Calculated properties

crystal & space group & case & theory & remark & calculated lowest direct bandgap [eV] & experiment \\
\hline
sinoite (N2OSi2) & - & -4.5% isotropic strain within the (010) plane & HSE06 & - & 7.414 & - \\
Rb4STe & R-3m & - & PBEsol0 & - & 3.365 & - \\
GeP & R3m & - & HSE06+D3(BJ) & doubtful & 1.758 & GeP (C2/m): band gap 0.9 eV \\
AuO2Rh & R-3m & fixed AuCoO2 cell & M05 & - & 3.903 & - \\